Formula; Space group; Case; Theory; Cell volume per atom [Å³ per atom]; experiment
antifluorite disodium sulfide; Fm-3m, cubic; -; DFT-LDA; 22; volume = 23.39 Å³/atom (diffraction)
SrPb3; Pm-3m; -; r2SCAN meta-GGA; 31; SrPb3 (P4/mmm): volume = 30.84 Å³/atom (diffraction)
stishovite (silicon dioxide); -; -2% strain applied along the [110] axis; DFT (PBEsol); 8; unstrained SiO2 (P42/mnm): volume = 7.75 Å³/atom (diffraction)
hexagonal close-packed lutecium; -; -; r2SCAN meta-GGA; 29; volume = 29.50 Å³/atom (diffraction)